{"formula": "Ag2CO3", "sg": "P21/m", "case": "(001) surface, 14.8 Å film", "xc": "DFT-r2SCAN", "ionization potential [eV]": 6.47}
{"formula": "orthorhombic lead germanide (PbGe3)", "sg": "Cmcm, No. 63", "xc": "DFT-r2SCAN", "formation energy [eV/atom]": 0.15}
{"formula": "HfIr3", "case": "(111) film, about 9 Å thick", "xc": "revPBE", "density of states within about 0.2 eV of the Fermi level [states/eV per atom]": 1.063}
{"formula": "monoclinic Bi2SeS2", "sg": "Pm, No. 6", "case": "two-dimensional crystal, 2-layer slab", "xc": "PBE+D3(BJ)", "computed smallest direct gap [eV]": 0.633}
{"formula": "monoclinic ordered Al0.5In0.5P", "sg": "Cm, No. 8", "xc": "DFT-PBE", "mean distance from In to its 4 nearest neighbours [Å]": 2.572, "mean distance from Al to its 4 nearest neighbours [Å]": 2.390}
{"formula": "vanadium dioxide(R)", "case": "(001)-oriented surface, film 5.7 angstroms in thickness", "xc": "DFT-PBEsol", "remark": "doubtful: it includes the strain energy of another functional's geometry", "surface energy [J/m2]": 1.25}
{"formula": "rutile TiO2", "sg": "P42/mnm", "case": "(100) surface, 9.3 Å film", "xc": "WC", "computed band gap [eV]": 2.29, "observed": "bulk TiO2 (rutile, P42/mnm): band gap 3.0 eV (direct)"}
{"formula": "WMoO4", "sg": "Cmmm", "case": "(100) surface, 13.9 Å film", "xc": "PW91", "remark": "doubtful: it includes the strain energy of another functional's geometry", "surface energy [J/m2]": 1.52}
{"formula": "brezinaite (Cr3S4)", "sg": "C2/m, No. 12", "case": "(001)-oriented surface, film 16.2 angstroms in thickness", "xc": "PET-OMat-S (machine-learned potential)", "surface energy [J/m2]": 1.25}
{"formula": "monoclinic ordered Ge0.5Si0.5O2", "sg": "P21, No. 4", "case": "(001)-oriented surface, film 7.0 angstroms in thickness", "xc": "PW91", "electron affinity [eV]": 5.17}
{"formula": "rock-salt CaSe", "sg": "Fm-3m", "xc": "DFT (LDA)", "computed widest gap near the Fermi level [eV]": 1.783, "computed gap between filled and empty levels [eV]": 1.783, "observed": "band gap 3.85 eV (NaCl type, single crystal, 2 K, indirect, X conduction band to Gamma valence band)"}
{"formula": "tetragonal Li2Sn5 intermetallic", "sg": "P4/mbm, No. 127", "case": "(100)-oriented surface, film 5.1 angstroms in thickness", "xc": "DFT-PBEsol", "surface energy [J/m2]": 0.52}
{"formula": "platinum antimonide (PtSb)", "case": "film with its surfaces parallel to the (10-10) planes, around 11 angstroms thick, outermost antimony swapped out for lead", "xc": "DFT-r2SCAN", "density of states within about 0.2 eV of the Fermi level [states/eV per atom]": 0.451}
{"formula": "trigonal Ge2SbGaTe5", "sg": "P3m1, No. 156", "case": "Mg_{Ga}, 1/4 substitution", "xc": "DFT (LDA)", "remark": "doubtful: it includes the strain energy of another functional's geometry", "substitution energy [eV]": -0.96}
{"formula": "cubic ordered Al0.25Ga0.75N", "sg": "P-43m, No. 215", "xc": "rSCAN", "computed band gap [eV]": 2.96, "observed": "Al0.25Ga0.75N (alloy, P63mc): band gap 3.95 eV (film, 106 nm, 300 K, spectroscopic ellipsometry)"}
{"formula": "Ni2GeSi", "sg": "P21", "case": "(001) surface, 13.8 Å film", "xc": "DFT-PBE", "work function [eV]": 4.57}
{"formula": "zinc-blende ZnO", "case": "(110)-oriented surface, film 11.3 angstroms in thickness", "xc": "DFT-r2SCAN", "electron affinity [eV]": 4.63, "observed": "ZnO (wurtzite, P63mc): electron affinity 4.57 eV (298 K)"}
{"formula": "monoclinic ordered Hf0.8Zr0.2Se2", "sg": "C2/m, No. 12", "case": "two-dimensional crystal, thickness 1 layer", "xc": "LAK", "ionization potential [eV]": 5.96}
{"formula": "rhombohedral Ge2SiN4", "sg": "R3m, No. 160", "case": "Sb_{Ge} (4-fold site), 1/8 substitution", "xc": "MS2", "remark": "doubtful: it includes the strain energy of another functional's geometry", "substitution energy [eV]": 3.67}
{"formula": "monoclinic ordered GaSe0.25S0.75", "sg": "Cm, No. 8", "case": "two-dimensional crystal, thickness 1 layer", "xc": "r²SCAN+D3(BJ)", "formation energy [eV/atom]": -0.73}
{"formula": "Ru5Rh2", "sg": "C2/m", "case": "Ir substituting for Rh, 1 in 10", "xc": "DFT-PBEsol", "substitution energy [eV]": -0.13}
{"formula": "MnP-type chromium monophosphide", "case": "(001)-oriented surface, film 11.9 angstroms in thickness", "xc": "DFT-PBE", "remark": "doubtful", "work function [eV]": 4.86}
{"formula": "ilmenite-type nickel titanium oxide", "case": "(0001)-oriented surface, film 9.2 angstroms in thickness", "xc": "DFT-PBE", "ionization potential [eV]": 5.33}
{"formula": "cubic gallium(III) arsenide", "case": "(110)-oriented surface, film 4.0 angstroms in thickness", "xc": "PBEsol+D3(BJ)", "ionization potential [eV]": 5.23, "observed": "ionisation energy 5.56 eV (single crystal, (110) face, cleaved surface, photoelectric yield)"}